1. anhydrite-type NaClO4: PBE volume 14.5 A^3/atom [expt.: volume = 13.58 Å³/atom (diffraction)]
2. orthorhombic SrBrCl [Pnma]: r²SCAN+rVV10 magnetization M 0.00 Bohr magnetons per atom
3. trigonal lithium niobium telluride (LiNb2Te4) [P-3m1]: r²SCAN+D4 volume 24.7 A^3/atom
4. HfNBr [Pmmn]: G0W0 from r²SCAN, before the exciton one-shot GW bandgap before subtracting the exciton binding energy 3.51 eV
5. AlB2-type GdB2: PBE B0 147 GPa
6. cubic cesium lead mercury fluoride (Cs2PbHgF6) [Fm-3m]: r²SCAN magnetization M 0.00 Bohr magnetons per atom
7. monoclinic HgCuSCl [P2/m]: r²SCAN+rVV10 enthalpy of formation -0.51 eV/atom
8. 3R-MoS2 [R3m]: r²SCAN+rVV10 computed energy band gap 1.02 eV